| Crystal | Symmetry | System | Theory | Remark | Result | observed |
|---|---|---|---|---|---|---|
| Ag₆InSn | P4/mmm | +1% biaxial strain in the (100) plane | DFT-PBE | - | lattice constant c 8.612 angstrom; mass density 9.487 g/cm^3; average nearest-neighbor distance 2.986 angstrom; shortest center-to-vertex distance in the In coordination polyhedron 2.984 angstrom; longest center-to-vertex distance in the In coordination polyhedron 3.024 angstrom; strain perpendicular to the (100) plane -1.641 % | - |
| tetragonal perovskite barium metatitanate | - | +1% uniaxial strain along [100] | DFT-r2SCAN | - | lattice constant c 4.091 angstrom; mass density 5.952 g/cm^3; average nearest-neighbor distance 2.088 angstrom; longest center-to-vertex distance in the O coordination polyhedron 2.012 angstrom; average lateral strain -0.349 % | unstrained BaTiO3 (perovskite, P4mm): density = 6 g/cm³ (approximate); unstrained BaTiO3 (tetragonal perovskite, P4mm): a = 3.98, c = 4.01 Å (298 K) |
| ilmenite-type sodium metaniobate | R3̄ | -2% uniaxial strain along [11-20] | DFT-PBE | - | lattice constant c 15.93 angstrom; mass density 4.126 g/cm^3; average nearest-neighbor distance 1.990 angstrom; shortest center-to-vertex distance in the O coordination polyhedron 1.890 angstrom; longest center-to-vertex distance in the O coordination polyhedron 1.902 angstrom; average lateral strain 0.655 % | unstrained NaNbO3 (R-3): a = 5.335, c = 15.611 Å (powder, Powder X-ray Rietveld refinement); unstrained NaNbO3 (lueshite, Pbcm): density = 4.44 g/cm³ |
| BiAlO₃ | R3m | +1.5% uniaxial strain along [11-20] | DFT-PBE | - | lattice constant c 6.786 angstrom; mass density 8.147 g/cm^3; average nearest-neighbor distance 1.956 angstrom; shortest center-to-vertex distance in the Bi coordination polyhedron 2.265 angstrom; longest center-to-vertex distance in the Bi coordination polyhedron 2.300 angstrom; average lateral strain -0.333 % | unstrained BiAlO3 (perovskite, R3c): density = 8.201 g/cm³ (from unit-cell volume) |
| TiVC₂ | R3̄m | +1% biaxial strain in the (11-20) plane | DFT-r2SCAN | - | lattice constant c 14.85 angstrom; mass density 5.290 g/cm^3; average nearest-neighbor distance 2.110 angstrom; shortest center-to-vertex distance in the Ti coordination polyhedron 2.151 angstrom; longest center-to-vertex distance in the Ti coordination polyhedron 2.165 angstrom; strain perpendicular to the (112̄0) plane -0.494 % | - |
| KBe2BO3F2 | R32 | +0.8% uniaxial strain along [11-20] | DFT-PBEsol | - | lattice constant c 18.74 angstrom; mass density 2.391 g/cm^3; average nearest-neighbor distance 1.598 angstrom; shortest center-to-vertex distance in the B coordination polyhedron 1.376 angstrom; longest center-to-vertex distance in the B coordination polyhedron 1.377 angstrom; average lateral strain -0.276 % | unstrained KBe2BO3F2 (R32): a = 4.427, c = 18.744 Å, density = 2.4 g/cm³ (single crystal) |
| Na₂TaBiO₆ | P4/mmm | +1% uniaxial strain along [100] | DFT-PBE | - | lattice constant c 8.167 angstrom; mass density 6.437 g/cm^3; average nearest-neighbor distance 2.171 angstrom; shortest center-to-vertex distance in the Bi coordination polyhedron 2.038 angstrom; longest center-to-vertex distance in the Bi coordination polyhedron 2.131 angstrom; average lateral strain -0.096 % | - |
| PtPd₂NiSi₂ | P4̄m2 | -0.75% biaxial strain in the (100) plane | DFT-PBEsol | - | lattice constant c 5.463 angstrom; mass density 10.03 g/cm^3; average nearest-neighbor distance 2.393 angstrom; shortest center-to-vertex distance in the Pd coordination polyhedron 2.372 angstrom; longest center-to-vertex distance in the Pd coordination polyhedron 2.814 angstrom; strain perpendicular to the (100) plane 0.855 % | - |
| AlB₅N₅P | Cm | - | PBE+D3(BJ) | doubtful | lattice constant c 10.38 angstrom | - |
| InBNAs | P3m1 | - | r2SCAN+rVV10 | doubtful: two programs disagree under rev-vdW-DF2 | lattice constant c 10.24 angstrom | - |
| HfMoN2 | P-6m2 | +1.6% biaxial strain in the (10-10) plane | DFT-PBEsol | - | lattice constant c 5.858 angstrom; mass density 11.48 g/cm^3; average nearest-neighbor distance 2.191 angstrom; shortest center-to-vertex distance in the Mo coordination polyhedron 2.153 angstrom; longest center-to-vertex distance in the Mo coordination polyhedron 2.173 angstrom; strain perpendicular to the (101̄0) plane -1.044 % | - |
| Ta₅N₆ | P6₃/mcm | +4.5% biaxial strain in the (10-10) plane | DFT-PBEsol | - | lattice constant c 10.82 angstrom; mass density 12.87 g/cm^3; average nearest-neighbor distance 2.158 angstrom; shortest center-to-vertex distance in the N coordination polyhedron 2.140 angstrom; longest center-to-vertex distance in the N coordination polyhedron 2.273 angstrom; strain perpendicular to the (101̄0) plane -2.536 % | unstrained Ta5N6 (P63/mcm): a = 5.176, c = 10.353 Å (diffraction) |
| Hf3Ti2N5 | R-3m | -0.5% uniaxial strain along [11-20] | DFT-PBE | - | lattice constant c 38.30 angstrom; mass density 10.66 g/cm^3; average nearest-neighbor distance 2.202 angstrom; shortest center-to-vertex distance in the Ti coordination polyhedron 2.173 angstrom; longest center-to-vertex distance in the Ti coordination polyhedron 2.197 angstrom; average lateral strain 0.127 % | - |
| Co₃NiSi₄ | R3 | -2% biaxial strain in the (11-20) plane | DFT-PBEsol | - | lattice constant c 7.496 angstrom; mass density 6.934 g/cm^3; average nearest-neighbor distance 2.287 angstrom; shortest center-to-vertex distance in the Co coordination polyhedron 2.261 angstrom; longest center-to-vertex distance in the Co coordination polyhedron 2.777 angstrom; strain perpendicular to the (112̄0) plane 1.683 % | - |
| AuGaSe₂ | P3m1 | at 3 GPa | DFT-PBE | doubtful | lattice constant c 6.639 angstrom | - |
| orthorhombic tridymite (SiO2) | C2221 | +1.5% uniaxial strain along [100] | DFT-PBE | doubtful | lattice constant c 8.422 angstrom | SiO2 (C2221): a = 5.034, b = 8.755, c = 8.212 Å (diffraction, on the paper's own axes) |